Relaxed structures from a DFT study of Ca on Si's site in ZrSiO4 (I41/amd)

They can include metastable forms and reference structures, such as a clean host or a free molecule. Learned potentials proposed many of the starting structures, and made any amorphous part.

A periodic cell (CaO64Si15Zr16, charge -2), relaxed in r2SCAN with forces of up to 0.12 eV/Å left:
96
Lattice="6.6226 -6.6226 5.988 6.6226 6.6226 5.988 -6.6226 -6.6226 5.988" pbc="T T T"
O -1.228 -1.631 2.671
O 1.218 -1.557 2.676
Si -0.011 -1.63 3.733
Zr 3.463 1.645 3.726
O 3.376 -0.448 4.137
O 3.288 -2.871 4.165
O 0.008 -2.88 4.778
O -0.034 -0.463 4.86
Zr 0.015 -4.968 5.227
Si 3.302 -1.639 5.223
O 4.466 -4.998 5.588
O -4.557 -4.955 5.672
O -2.088 -4.966 5.681
O 2.08 -4.968 5.679
O 4.432 1.65 5.66
O 2.083 -1.616 6.288
O 4.505 -1.601 6.292
O 1.841 1.663 6.322
Zr 6.591 -1.692 6.63
Zr 6.599 5.026 6.646
Si -3.323 -4.971 6.712
Si 3.327 -4.971 6.735
Zr -0.01 -1.66 6.711
O 6.508 -6.297 6.846
O 6.403 -3.607 6.807
Si 3.309 1.656 6.849
O 0.041 -6.179 7.122
O 0.04 -3.756 7.125
O 6.596 0.442 7.168
O 6.593 2.876 7.169
O -3.382 -6.18 7.792
O 3.36 -6.198 7.786
O -3.402 -3.769 7.802
O 3.367 -3.735 7.774
O 3.474 0.425 7.902
O 3.485 2.888 7.898
Zr -3.324 -8.286 8.228
Zr 3.332 -8.271 8.226
Si 0.117 -4.968 8.208
Ca 7.147 -4.891 8.228
Zr 3.327 -1.663 8.227
Si 6.6 1.659 8.233
O -1.235 -8.159 8.602
O 1.23 -8.199 8.59
O -1.241 -1.774 8.609
O 1.224 -1.723 8.599
O 7.828 -1.794 8.65
O 5.386 -1.666 8.664
O -1.106 -4.967 9.27
O 1.315 -4.964 9.279
O 7.833 1.658 9.3
O 5.42 1.652 9.353
O 5.428 -4.971 9.522
Si 0.003 -8.206 9.646
Si -0.004 -1.722 9.656
Si 6.608 -1.686 9.718
Zr 9.915 1.649 9.747
Zr 3.31 1.656 9.749
Zr 3.482 -4.969 9.757
O 8.193 -5.002 9.986
O 3.314 -2.87 10.15
O 9.996 -2.88 10.133
O 9.89 -0.458 10.142
O 3.28 -9.5 10.17
O 3.313 -7.066 10.156
O 3.272 -0.432 10.178
O 0.013 -9.469 10.607
O -0.008 -0.462 10.625
O 0.002 -7.02 10.758
O 0.001 -2.909 10.764
O 6.596 -2.861 10.838
O 6.645 -0.438 10.764
Zr -0.072 -11.588 11.175
Si 3.295 -8.277 11.224
Zr 0.03 -4.962 11.238
Si 3.296 -1.663 11.223
Si 9.927 -1.681 11.211
Zr 6.613 -4.975 11.337
O 2.054 -4.964 11.684
O 4.485 -4.974 11.75
O 2.083 -8.254 12.294
O 4.507 -8.316 12.299
O 2.088 -1.695 12.297
O 8.712 -1.707 12.279
O 11.136 -1.683 12.277
O 4.514 -1.629 12.291
Zr 6.617 -1.656 12.696
Si 3.252 -4.971 12.765
O 6.452 -6.241 13.23
O 6.45 -3.694 13.229
O 3.249 -6.199 13.826
O 3.26 -3.746 13.829
Zr 3.294 -8.282 14.217
Si 6.598 -4.967 14.222
O 7.854 -4.968 15.247
O 5.365 -4.971 15.291

A periodic cell (CaO168Si41Zr42, charge -2), relaxed in r2SCAN:
252
Lattice="-13.2452 0 5.988 -6.6226 -13.2452 0 3.3113 3.3113 14.9701" pbc="T T T"
O -4.54 -8.279 0.308
Si -3.325 -4.974 0.75
O -6.598 -12.792 0.973
O -9.926 -12.81 1.825
O -3.338 -6.204 1.815
O -3.319 -3.754 1.823
Ca -6.098 -11.06 2.245
Si -6.633 -4.955 2.234
Zr -3.29 -1.638 2.241
O -5.46 -8.458 2.608
O -7.885 -8.249 2.674
O -5.395 -1.647 2.668
O -1.22 -1.644 2.663
O -12.028 -11.581 3.33
O -7.847 -4.963 3.314
O -5.411 -4.963 3.305
O -7.832 -11.564 3.518
Si -6.652 -8.294 3.717
Zr -9.945 -4.971 3.742
Zr -3.32 -4.971 3.732
Si -6.613 -1.654 3.741
Zr -9.773 -11.593 3.771
O -9.949 -9.491 4.161
O -9.954 -7.051 4.176
O -3.364 -7.075 4.153
O -9.935 -2.876 4.162
O -3.311 -2.891 4.169
O -3.305 -0.454 4.175
O -13.255 -9.487 4.819
O -6.585 -9.515 4.792
O -13.254 -7.052 4.822
O -6.595 -7.067 4.778
O -6.614 -2.881 4.803
O -6.63 -0.442 4.819
O -0.114 -0.531 4.905
Zr -13.223 -11.587 5.227
Si -9.943 -8.281 5.234
Zr -6.629 -4.975 5.223
Si -9.937 -1.662 5.243
Si -3.315 -1.669 5.241
Zr -6.608 -11.67 5.256
Zr -13.252 -4.936 5.264
O -15.339 -11.557 5.69
O -11.171 -11.586 5.69
O -17.79 -11.547 5.684
O -11.154 -4.969 5.665
O -8.717 -4.971 5.661
O -4.539 -4.974 5.651
O -2.097 -4.984 5.652
O -8.72 -11.618 5.769
O -15.357 -8.322 6.322
O -11.157 -8.283 6.318
O -8.716 -8.285 6.3
O -4.527 -8.288 6.334
O -11.148 -1.667 6.315
O -8.708 -1.68 6.302
O -4.542 -1.661 6.307
O -2.115 -1.696 6.338
Zr -13.252 -8.283 6.731
Zr -6.623 -8.313 6.718
Si -9.937 -4.969 6.734
Si -3.319 -4.973 6.718
Zr -6.63 -1.659 6.732
Zr -13.248 -1.487 6.708
Si -16.563 -11.615 6.754
Si -9.968 -11.595 6.768
O -6.639 -6.205 7.136
O -6.63 -3.763 7.143
O -13.242 -10.37 7.17
O -6.651 -10.362 7.187
O -13.259 -6.2 7.166
O -13.248 -3.745 7.155
O -6.62 0.43 7.166
O 0.009 0.406 7.203
O -9.962 -10.37 7.84
O -9.94 -6.195 7.8
O -3.316 -6.188 7.792
O -9.935 -3.756 7.812
O -3.327 -3.753 7.79
O -9.903 0.395 7.799
O -3.351 0.431 7.842
O -16.731 -10.424 7.866
Si -13.239 -11.595 8.238
Zr -16.584 -8.303 8.231
Zr -9.939 -8.286 8.231
Si -13.254 -4.958 8.218
Si -6.639 -4.986 8.21
Zr -9.945 -1.654 8.243
Zr -3.319 -1.65 8.229
Si 0.007 1.653 8.236
Zr -3.313 -8.273 8.254
O -7.837 -1.684 8.639
O -14.489 -8.303 8.657
O -12.039 -8.285 8.657
O -7.853 -8.276 8.65
O -5.408 -8.279 8.658
O -5.407 -1.654 8.654
O -1.222 -1.673 8.663
O -12.011 -1.62 8.697
O -14.442 -11.594 9.32
O -12.014 -11.594 9.311
O -14.477 -4.988 9.293
O -12.035 -4.99 9.297
O -7.853 -4.98 9.291
O -5.416 -4.982 9.273
O -1.215 1.644 9.312
O 1.235 1.669 9.298
Si -13.263 -8.293 9.724
Si -6.634 -8.28 9.721
Zr -9.948 -4.979 9.722
Zr -3.317 -4.948 9.683
Si -13.257 -1.661 9.733
Si -6.63 -1.659 9.721
Si 0.002 -1.659 9.727
Zr -3.306 1.657 9.738
O -18.434 -12.069 9.758
Zr -16.546 -11.648 9.892
O -9.948 -7.066 10.149
O -3.302 -7.037 10.149
O -3.329 -2.851 10.125
O -16.56 -9.504 10.168
O -9.938 -9.499 10.164
O -9.944 -2.917 10.174
O -9.771 -0.498 10.188
O -3.31 -0.424 10.159
O -13.249 -9.506 10.804
O -6.641 -9.5 10.792
O -13.265 -7.073 10.793
O -6.643 -7.057 10.788
O -13.244 -2.92 10.772
O -6.632 -2.88 10.786
O -6.627 -0.445 10.802
O 0.001 -0.439 10.796
Si -16.569 -8.284 11.231
Si -9.948 -8.277 11.229
Si -3.314 -8.257 11.23
Zr -13.25 -4.98 11.205
Zr -6.633 -4.971 11.203
Si -9.91 -1.701 11.248
Si -3.313 -1.647 11.219
Zr -6.603 1.649 11.223
Zr 0.003 1.651 11.215
O -2.08 -4.834 11.545
O -11.163 -4.988 11.647
O -8.726 -4.986 11.647
O -4.538 -4.898 11.579
O 2.087 1.61 11.624
O -15.284 -11.605 11.725
O -4.526 1.662 11.657
O -2.091 1.653 11.651
O -17.74 -11.47 11.871
O -15.34 -8.271 12.295
O -11.169 -8.279 12.296
O -8.733 -8.269 12.302
O -4.562 -8.247 12.261
O -8.707 -1.709 12.338
O -11.145 -1.649 12.3
O -4.535 -1.64 12.287
O -2.09 -1.647 12.284
Si -3.291 -4.887 12.614
Zr -13.254 -8.288 12.723
Zr -6.644 -8.289 12.719
Si -9.945 -4.977 12.72
Zr -13.255 -1.676 12.722
Zr -6.622 -1.657 12.724
Zr 0.001 -1.658 12.723
Si -3.304 1.665 12.726
Si -9.859 1.678 12.824
O -6.657 -10.394 13.114
O -13.235 -6.201 13.135
O -6.618 -6.178 13.142
O -13.236 -3.765 13.13
O -6.678 -3.743 13.105
O -0.002 0.424 13.146
O -13.226 -10.372 13.16
O -6.598 0.429 13.16
O -3.193 -6.14 13.574
O -3.327 -3.69 13.716
O -9.932 -10.361 13.794
O -9.954 -6.194 13.794
O -9.952 -3.757 13.792
O -3.309 0.445 13.794
O -16.424 -10.353 13.89
O -9.864 0.431 13.859
Zr -9.943 -8.275 14.236
Zr -3.39 -8.257 14.202
Si -13.24 -4.981 14.202
Si -6.669 -4.943 14.196
Zr -9.932 -1.664 14.238
Zr -3.314 -1.629 14.22
Si -6.602 1.651 14.229
Si -0.006 1.652 14.211
O -5.499 -8.393 14.552
O -14.465 -8.271 14.648
O -12.033 -8.281 14.649
O -12.022 -1.671 14.648
O -5.407 -1.66 14.644
O -1.228 -1.649 14.642
O -7.885 -8.271 14.669
O -7.84 -1.665 14.657
O -14.466 -4.975 15.253
O -12.031 -4.973 15.286
O -7.884 -4.978 15.271
O -5.467 -4.803 15.254
O -7.809 1.645 15.313
O -5.382 1.659 15.299
O -1.226 1.658 15.285
O 1.205 1.659 15.281
Zr -3.372 -4.953 15.548
Si -13.249 -8.28 15.724
Si -6.628 -8.29 15.713
O -3.791 -6.84 15.685
Zr -9.944 -4.976 15.722
Si -6.621 -1.659 15.725
Zr -9.915 1.653 15.746
Zr -3.3 1.675 15.725
O -9.938 -2.886 16.148
O -3.318 -2.845 16.122
O -3.32 -0.41 16.147
O -16.57 -9.486 16.162
O -9.949 -9.49 16.155
O -9.96 -7.056 16.153
O -9.936 -0.453 16.154
O -6.589 -7.044 16.748
O -13.244 -9.499 16.794
O -13.252 -7.054 16.785
O -13.233 -2.876 16.788
O -6.647 -2.866 16.808
O -6.607 -0.434 16.79
Si -9.932 -8.272 17.238
Zr -13.243 -4.965 17.195
Zr -6.623 -4.978 17.203
Si -9.939 -1.668 17.225
Zr -6.614 1.657 17.221
O -11.157 -4.958 17.642
O -8.722 -4.962 17.639
O -8.71 1.621 17.621
O -4.526 1.661 17.645
O -15.327 -8.284 18.264
O -11.17 -8.276 18.296
O -11.161 -1.666 18.291
O -8.719 -1.661 18.294
Zr -13.268 -8.272 18.73
Si -9.936 -4.956 18.716
Si -9.94 1.623 18.687
O -13.256 -6.174 19.11
O -13.246 -3.746 19.139
O -6.625 2.877 19.148
O -9.961 2.876 19.678
O -9.936 0.422 19.765
Si -13.255 -4.974 20.202
O -12.04 -1.673 20.639

A periodic cell (CaO168Si41Zr42), relaxed in r2SCAN with forces of up to 0.12 eV/Å left:
252
Lattice="-13.2452 0 5.988 -6.6226 -13.2452 0 3.3113 3.3113 14.9701" pbc="T T T"
O -4.514 -8.266 0.319
Si -3.301 -4.955 0.743
O -6.719 -10.269 0.933
O -6.61 -12.871 0.982
O -9.909 -12.808 1.824
O -3.307 -6.18 1.816
O -3.306 -3.747 1.826
Si -6.615 -4.976 2.241
Zr -3.287 -1.644 2.245
Ca -5.958 -11.479 2.428
O -5.394 -8.422 2.687
O -7.85 -8.272 2.67
O -5.391 -1.654 2.672
O -1.216 -1.653 2.671
O -12.031 -11.583 3.31
O -7.834 -4.974 3.319
O -5.396 -4.973 3.317
O -7.828 -11.592 3.562
Zr -9.849 -11.59 3.743
Si -6.635 -8.309 3.737
Zr -9.931 -4.973 3.735
Zr -3.307 -4.959 3.739
Si -6.612 -1.659 3.741
O -3.326 -7.08 4.15
O -9.937 -9.499 4.178
O -9.932 -7.057 4.167
O -9.914 -2.876 4.161
O -3.298 -2.879 4.173
O -3.311 -0.438 4.179
O -13.257 -9.485 4.809
O -6.635 -9.518 4.836
O -13.242 -7.05 4.812
O -6.603 -7.075 4.798
O -6.613 -2.881 4.811
O -6.626 -0.442 4.814
O -0.058 -0.445 4.867
Zr -13.243 -11.585 5.193
Si -9.934 -8.275 5.239
Zr -6.62 -4.975 5.224
Zr -13.235 -4.947 5.244
Si -9.922 -1.655 5.232
Si -3.304 -1.658 5.244
Zr -6.905 -11.591 5.388
O -17.769 -11.573 5.639
O -15.311 -11.589 5.689
O -11.224 -11.585 5.684
O -11.144 -4.975 5.655
O -8.706 -4.975 5.662
O -4.528 -4.97 5.654
O -2.087 -4.973 5.654
O -8.851 -11.6 5.784
O -15.338 -8.305 6.315
O -11.15 -8.271 6.316
O -8.716 -8.276 6.317
O -4.521 -8.301 6.298
O -11.128 -1.669 6.315
O -4.525 -1.665 6.314
O -2.092 -1.66 6.328
O -8.706 -1.632 6.312
Si -16.559 -11.591 6.689
Zr -13.236 -8.265 6.726
Zr -6.622 -8.271 6.733
Si -9.929 -4.977 6.728
Si -3.308 -4.967 6.723
Zr -6.609 -1.664 6.728
Zr -13.248 -1.565 6.684
Si -10.076 -11.59 6.811
O -6.623 -6.19 7.144
O -6.625 -3.75 7.147
O -13.176 -10.357 7.157
O -6.757 -10.346 7.24
O -13.246 -6.192 7.164
O -13.22 -3.744 7.159
O -6.553 0.427 7.16
O -0.039 0.433 7.216
O -16.646 -10.408 7.828
O -9.936 -6.187 7.81
O -3.31 -6.188 7.793
O -9.929 -3.757 7.803
O -3.309 -3.751 7.798
O -10.008 0.472 7.827
O -9.993 -10.362 7.856
O -3.375 0.428 7.856
Si -13.069 -11.587 8.188
Zr -9.935 -8.272 8.244
Zr -3.308 -8.258 8.231
Zr -16.564 -8.241 8.222
Si -13.24 -4.957 8.223
Si -6.627 -4.969 8.217
Zr -9.932 -1.697 8.224
Zr -3.305 -1.661 8.243
Si -0.009 1.661 8.276
O -5.406 -8.284 8.646
O -7.83 -1.648 8.639
O -14.469 -8.305 8.65
O -12.024 -8.272 8.664
O -7.849 -8.246 8.663
O -5.394 -1.664 8.659
O -1.21 -1.667 8.658
O -11.998 -1.542 8.706
O -14.271 -11.585 9.283
O -11.926 -11.587 9.328
O -14.46 -4.973 9.301
O -12.023 -4.974 9.305
O -7.845 -4.968 9.292
O -5.405 -4.971 9.281
O 1.244 1.677 9.292
O -1.206 1.63 9.358
Zr -16.19 -11.598 9.619
Si -13.248 -8.288 9.726
Si -6.623 -8.277 9.727
Zr -9.935 -4.974 9.73
Zr -3.308 -4.957 9.709
Si -6.617 -1.651 9.722
Si 0.017 -1.656 9.722
Si -13.253 -1.629 9.737
Zr -3.253 1.655 9.775
O -16.476 -9.536 10.147
O -3.314 -7.055 10.14
O -9.936 -2.873 10.142
O -3.303 -2.864 10.141
O -9.777 -0.434 10.129
O -9.909 -9.497 10.178
O -9.937 -7.056 10.16
O -3.287 -0.433 10.176
O -18.13 -11.731 10.486
O -13.236 -9.516 10.797
O -6.631 -9.504 10.79
O -13.256 -7.07 10.799
O -6.62 -7.054 10.792
O -13.231 -2.876 10.787
O -6.63 -2.867 10.794
O -6.607 -0.422 10.791
O 0.022 -0.435 10.793
Si -16.543 -8.302 11.213
Si -9.927 -8.272 11.238
Si -3.316 -8.276 11.222
Zr -13.241 -4.967 11.209
Zr -6.622 -4.968 11.209
Si -3.295 -1.66 11.234
Si -9.895 -1.646 11.208
Zr 0.026 1.653 11.246
Zr -6.515 1.652 11.259
O -15.355 -11.612 11.609
O -11.154 -4.971 11.643
O -8.719 -4.966 11.64
O -4.533 -4.912 11.598
O -2.082 -4.915 11.596
O -4.49 1.655 11.683
O -2.064 1.652 11.686
O -17.929 -11.263 11.865
O -15.33 -8.279 12.292
O -11.157 -8.281 12.297
O -8.713 -8.265 12.312
O -4.553 -8.279 12.265
O -8.696 -1.672 12.302
O -4.524 -1.652 12.295
O -2.074 -1.661 12.3
O -11.136 -1.608 12.259
Si -16.486 -11.57 12.747
Zr -13.241 -8.27 12.721
Zr -6.619 -8.277 12.722
Si -9.935 -4.97 12.716
Si -3.307 -4.928 12.662
Zr -13.237 -1.667 12.716
Zr -6.606 -1.669 12.721
Zr 0.016 -1.659 12.719
Si -3.271 1.652 12.762
O -13.236 -10.38 13.138
O -6.619 -10.381 13.138
O -13.236 -6.187 13.134
O -6.63 -6.178 13.129
O -13.233 -3.749 13.129
O -6.64 -3.745 13.129
O -6.604 0.439 13.137
O 0.01 0.431 13.146
O -3.307 -6.171 13.664
O -16.514 -10.361 13.793
O -9.92 -10.366 13.813
O -9.939 -6.185 13.791
O -9.941 -3.744 13.781
O -3.309 -3.724 13.751
O -9.937 0.432 13.753
O -3.295 0.429 13.816
Zr -9.93 -8.275 14.228
Si -13.236 -4.967 14.205
Si -6.643 -4.963 14.205
Zr -9.921 -1.672 14.207
Zr -3.297 -1.667 14.236
Si -6.606 1.652 14.222
Si 0 1.652 14.22
Zr -3.358 -8.276 14.251
O -14.464 -8.278 14.633
O -12.03 -8.281 14.634
O -5.452 -8.292 14.596
O -12.014 -1.659 14.627
O -7.833 -1.652 14.64
O -5.398 -1.66 14.639
O -1.206 -1.647 14.642
O -7.859 -8.274 14.669
O -14.461 -4.966 15.266
O -12.021 -4.965 15.281
O -7.86 -4.972 15.279
O -5.43 -4.928 15.272
O -7.837 1.645 15.271
O 1.212 1.641 15.288
O -5.392 1.655 15.292
O -1.219 1.661 15.291
Zr -3.335 -5.021 15.63
Si -13.246 -8.281 15.708
Si -6.615 -8.278 15.722
Zr -9.932 -4.971 15.718
Si -6.614 -1.658 15.715
Zr -9.917 1.653 15.724
Zr -3.297 1.656 15.734
O -16.557 -9.497 16.13
O -9.945 -9.496 16.143
O -9.949 -7.057 16.136
O -9.927 -2.876 16.129
O -3.289 -2.874 16.139
O -9.925 -0.447 16.114
O -3.307 -0.432 16.154
O -13.248 -9.504 16.775
O -13.247 -7.056 16.773
O -6.593 -7.054 16.787
O -13.225 -2.875 16.781
O -6.624 -2.874 16.789
O -6.607 -0.435 16.783
Si -9.936 -8.275 17.213
Zr -13.238 -4.963 17.197
Zr -6.61 -4.973 17.209
Si -9.925 -1.657 17.205
Zr -6.605 1.651 17.21
O -11.148 -4.956 17.63
O -8.71 -4.965 17.635
O -11.135 1.609 17.601
O -8.699 1.617 17.6
O -4.52 1.653 17.64
O -15.327 -8.279 18.254
O -11.168 -8.275 18.276
O -11.145 -1.654 18.276
O -8.703 -1.653 18.273
Zr -13.269 -8.276 18.682
Si -9.931 -4.956 18.706
Si -9.917 1.625 18.676
O -13.242 -6.186 19.12
O -13.231 -3.748 19.129
O -6.619 2.877 19.129
O -9.936 2.867 19.68
O -9.918 0.419 19.755
Si -13.239 -4.97 20.198
O -12.016 -1.658 20.632

A periodic cell (CaO168Si41Zr42, charge +2), relaxed in r2SCAN:
252
Lattice="-13.2452 0 5.988 -6.6226 -13.2452 0 3.3113 3.3113 14.9701" pbc="T T T"
O -4.58 -8.374 0.36
Si -3.308 -4.967 0.745
O -7.252 -10.464 0.952
O -9.972 -12.811 1.818
O -3.324 -6.194 1.815
O -3.292 -3.751 1.82
O -7.441 -11.734 1.878
Ca -5.486 -10.524 2.165
Zr -3.321 -1.658 2.24
Si -6.617 -4.9 2.256
O -5.445 -8.289 2.628
O -7.858 -8.226 2.642
O -1.186 -1.604 2.623
O -5.399 -1.645 2.673
O -7.83 -11.431 3.172
O -12.048 -11.585 3.324
O -5.393 -4.951 3.313
O -7.836 -4.947 3.319
Zr -9.99 -11.59 3.707
Si -6.66 -8.241 3.742
Zr -9.93 -4.972 3.748
Si -6.618 -1.651 3.746
Zr -3.307 -4.96 3.751
O -9.942 -9.5 4.122
O -9.943 -7.066 4.159
O -3.309 -7.076 4.158
O -9.934 -2.871 4.175
O -3.288 -2.871 4.151
O -3.289 -0.438 4.15
O -6.568 -9.534 4.716
O -13.264 -9.529 4.816
O -13.25 -7.099 4.818
O -6.622 -7.052 4.819
O -6.611 -2.874 4.814
O -6.622 -0.433 4.819
O -0.073 -0.47 4.853
Zr -6.457 -11.648 5.241
Si -9.927 -8.296 5.218
Zr -13.24 -5.029 5.222
Zr -6.62 -4.957 5.249
Si -3.295 -1.654 5.232
Zr -13.241 -11.612 5.257
Si -9.936 -1.66 5.257
O -8.663 -11.587 5.537
O -15.422 -11.615 5.627
O -11.127 -11.593 5.648
O -11.158 -4.981 5.669
O -8.713 -4.974 5.658
O -4.524 -4.967 5.654
O -2.089 -4.967 5.653
O -18.009 -11.611 6.024
O -15.363 -8.302 6.325
O -11.143 -8.314 6.295
O -8.692 -8.304 6.271
O -4.527 -8.293 6.316
O -11.157 -1.671 6.335
O -8.709 -1.677 6.318
O -4.523 -1.652 6.295
O -2.083 -1.686 6.312
Si -9.848 -11.598 6.668
Zr -13.226 -8.321 6.724
Zr -6.61 -8.297 6.74
Si -9.93 -4.987 6.733
Si -3.305 -4.967 6.731
Zr -6.608 -1.671 6.739
Si -16.544 -11.667 6.78
Zr -13.231 -1.847 6.771
O -13.255 -10.4 7.156
O -6.573 -10.373 7.155
O -13.245 -6.242 7.152
O -6.615 -6.201 7.157
O -13.243 -3.821 7.169
O -6.614 -3.763 7.155
O -6.625 0.426 7.154
O 0.059 0.423 7.172
O -16.513 -10.414 7.848
O -9.852 -10.386 7.758
O -9.921 -6.217 7.791
O -3.303 -6.188 7.797
O -9.939 -3.772 7.81
O -3.311 -3.748 7.804
O -3.226 0.431 7.751
O -9.834 0.377 7.852
Si -13.206 -11.613 8.242
Zr -9.912 -8.306 8.209
Zr -3.295 -8.276 8.231
Zr -16.469 -8.236 8.249
Si -13.242 -5.051 8.246
Si -6.619 -4.983 8.23
Zr -3.293 -1.652 8.217
Si 0.062 1.653 8.233
Zr -9.893 -1.692 8.259
O -12.007 -8.315 8.641
O -7.825 -8.291 8.637
O -12.03 -1.612 8.639
O -5.381 -1.649 8.65
O -14.436 -8.299 8.661
O -5.383 -8.283 8.662
O -7.811 -1.693 8.657
O -1.202 -1.67 8.661
O -14.392 -11.611 9.345
O -11.959 -11.607 9.274
O -14.469 -5.013 9.297
O -12.019 -5.017 9.298
O -7.84 -4.979 9.3
O -5.4 -4.979 9.302
O -1.165 1.646 9.297
O 1.273 1.658 9.322
O -18.448 -11.919 9.624
Si -13.208 -8.302 9.734
Si -6.613 -8.286 9.721
Zr -9.927 -5.006 9.724
Zr -3.316 -4.951 9.715
Si -6.593 -1.667 9.733
Si 0.014 -1.669 9.738
Si -13.24 -1.642 9.732
Zr -3.254 1.646 9.687
Zr -16.45 -11.703 9.906
O -16.594 -9.518 10.142
O -9.923 -9.517 10.127
O -9.937 -7.085 10.134
O -3.275 -7.039 10.144
O -3.29 -0.431 10.13
O -9.945 -2.928 10.165
O -3.303 -2.871 10.155
O -9.818 -0.519 10.201
O -13.218 -9.519 10.804
O -6.618 -9.505 10.795
O -13.232 -7.076 10.795
O -6.632 -7.068 10.794
O -13.231 -2.896 10.763
O -6.598 -2.887 10.801
O -6.601 -0.45 10.811
O 0.027 -0.45 10.812
Si -16.562 -8.303 11.223
Si -9.948 -8.301 11.205
Si -3.282 -8.253 11.204
Zr -13.237 -4.982 11.226
Zr -6.63 -4.976 11.219
Si -3.3 -1.641 11.213
Zr -6.545 1.639 11.238
Zr 0.025 1.639 11.229
Si -9.908 -1.733 11.262
O -11.155 -4.989 11.645
O -4.489 1.659 11.637
O -2.059 1.653 11.631
O -15.248 -11.617 11.731
O -8.716 -4.991 11.65
O -4.539 -4.96 11.65
O -2.098 -4.96 11.659
O 2.112 1.708 11.722
O -17.678 -11.578 11.827
O -15.335 -8.306 12.285
O -11.161 -8.296 12.283
O -8.732 -8.291 12.279
O -4.526 -8.246 12.256
O -11.142 -1.669 12.311
O -8.698 -1.725 12.337
O -4.516 -1.629 12.294
O -2.084 -1.635 12.293
Zr -13.243 -8.294 12.719
Zr -6.677 -8.309 12.692
Si -9.939 -4.979 12.72
Si -3.323 -4.931 12.713
Zr -13.239 -1.672 12.735
Zr -6.612 -1.663 12.731
Zr 0.003 -1.675 12.731
Si -3.273 1.678 12.706
Si -9.817 1.647 12.838
O -6.651 -10.403 13.124
O -13.252 -6.199 13.145
O -13.243 -3.762 13.138
O -6.644 -3.757 13.129
O -13.214 -10.38 13.168
O -6.62 -6.209 13.159
O -6.582 0.424 13.172
O 0.023 0.408 13.16
O -9.911 -10.358 13.787
O -9.945 -6.197 13.792
O -3.336 -6.132 13.822
O -9.945 -3.764 13.798
O -3.323 -3.699 13.784
O -3.283 0.465 13.786
O -16.444 -10.37 13.881
O -9.835 0.416 13.881
Zr -3.417 -8.227 14.081
Zr -9.947 -8.274 14.205
Si -13.253 -4.978 14.216
Si -6.665 -4.969 14.202
Zr -9.918 -1.672 14.249
Zr -3.305 -1.579 14.194
Si -6.596 1.646 14.242
Si 0.014 1.64 14.216
O -5.475 -8.457 14.54
O -14.456 -8.277 14.641
O -12.022 -8.284 14.643
O -7.876 -8.285 14.625
O -1.221 -1.655 14.649
O -12.008 -1.676 14.661
O -7.826 -1.667 14.662
O -5.383 -1.661 14.655
O -14.468 -4.968 15.295
O -12.038 -4.974 15.295
O -7.87 -4.969 15.287
O -5.443 -4.895 15.274
O -7.803 1.643 15.339
O -1.2 1.65 15.297
O -5.375 1.655 15.311
O 1.241 1.654 15.293
Si -13.24 -8.283 15.709
Si -6.643 -8.308 15.68
Zr -9.958 -4.974 15.709
Zr -3.414 -4.765 15.672
Si -6.607 -1.658 15.728
Zr -3.299 1.688 15.714
Zr -9.895 1.654 15.784
O -9.935 -9.491 16.142
O -9.95 -7.054 16.142
O -3.306 -2.806 16.135
O -3.303 -0.39 16.142
O -16.52 -9.487 16.163
O -9.93 -2.887 16.151
O -9.925 -0.437 16.197
O -6.645 -7.065 16.73
O -13.237 -9.496 16.798
O -13.242 -7.067 16.79
O -13.244 -2.887 16.807
O -6.616 -2.877 16.802
O -6.611 -0.44 16.806
Si -9.943 -8.271 17.206
Zr -13.261 -4.97 17.217
Zr -6.669 -4.968 17.2
Si -9.929 -1.676 17.232
Zr -6.609 1.644 17.234
O -8.738 -4.985 17.637
O -11.182 -4.989 17.652
O -8.703 1.707 17.714
O -4.532 1.673 17.655
O -15.339 -8.252 18.322
O -11.158 -8.284 18.285
O -11.147 -1.697 18.308
O -8.711 -1.687 18.306
Zr -13.208 -8.291 18.667
Si -9.955 -5 18.708
Si -9.922 1.69 18.79
O -13.296 -6.235 19.162
O -13.286 -3.783 19.169
O -6.654 2.897 19.177
O -9.922 0.419 19.811
O -9.93 2.883 19.944
Si -13.289 -5.013 20.232
O -12.016 -1.678 20.641
